compound & space group & system & functional & result & experiment \\
\hline
Ga4SnSb2Se & I-4 & - & r2SCAN+rVV10 & density 5.43 g/cm³; energy above competing phases 58 meV/atom; cohesive energy 3.20 eV/atom & - \\
MgRh6As4 & P-6m2, no. 187 & (11-22) surface & DFT (r2SCAN) & work function 4.39 eV & - \\
Hf2TaB6 & P6/mmm, no. 191 & - & DFT (r2SCAN) & shear modulus 236 GPa; Young's modulus 550 GPa & - \\
Cs3NaS2 & Ibam, no. 72 & - & hybrid DFT (HSE06) & calculated band gap 3.08 eV & - \\
La6UO12 & R-3, no. 148 & - & hybrid DFT (HSE06) & volume 16.5 Å³ per atom & volume 16.62 Å³/atom (diffraction) \\
Mg4CuIn & I422 & - & DFT (r2SCAN) & spin polarisation of the current, negative for the minority spin 0.00 %; lowest plasma frequency of any direction 6.12 eV; highest plasma frequency of any direction 6.56 eV; resistivity times mean free path 11.3 10⁻¹⁶ Ω m²; resistivity times mean free path, along the best axis 10.7 10⁻¹⁶ Ω m²; resistivity times mean free path, along the worst axis 12.8 10⁻¹⁶ Ω m² & - \\
sillenite-type Bi12TiO20 & - & - & r2SCANh & volume 16.1 Å³ per atom & volume 16.09 Å³/atom (293 K, diffraction) \\
Fe9Co2 & C2/m, no. 12 & gap: HSE06, wavelength: 193, period: 100, width: 30, height: 150 & Meep, on r2SCAN & wire-grid extinction ratio at 193 nm 6.7 dB; wire-grid transmittance at 193 nm 22 % & - \\
CsAg3Te3 & C2/m, no. 12 & - & DFT (r2SCAN) & electronic permittivity by r2SCAN 9.51 & - \\
BaIn2Te4 & Cccm, no. 66 & - & r2SCAN+rVV10 & lattice thermal conductivity in its best direction at 300 K by the Boltzmann equation in r2SCAN 2.01 W/(m K) & - \\
BiMn2O2(PO4) & Pnma, no. 62 & - & r2SCAN+U & largest atomic moment 4.17 μB; magnetisation 0.00 T; lead of parallel spins over the best other order -15 meV per magnetic atom & - \\
orthorhombic CaTiO3 & Pnma & - & HSE06, of the electrons alone, at long wavelengths & birefringence 0.008; refractive index 2.244 & size of the birefringence 0.017 (perovskite, at 589 nm), refractive index 2.38 (perovskite, orthorhombic, at 589 nm) \\
Mg4Nb2O9 & P-3c1 & - & r2SCAN+rVV10 & formation energy -3.07 eV per atom & formation enthalpy -4424 kJ/mol (powder, DSC heat of reaction of MgO with Nb2O5) \\
Cu2SnTe2S & Imm2, no. 44 & - & r2SCAN, intrinsic part, bands filled at 300 K & spin Hall conductivity in r2SCAN with the spin along its own flow 72 ħ/e S/cm; spin Hall conductivity in r2SCAN 118 ħ/e S/cm & - \\
Mg2NiNb2O8 & C2/c, no. 15 & (100) surface & DFT (r2SCAN) & ionization potential 5.89 eV & - \\
half-Heusler MgCuSn & - & - & DFT (r2SCAN) & volume 19.6 Å³ per atom & volume 20.09 Å³/atom (diffraction) \\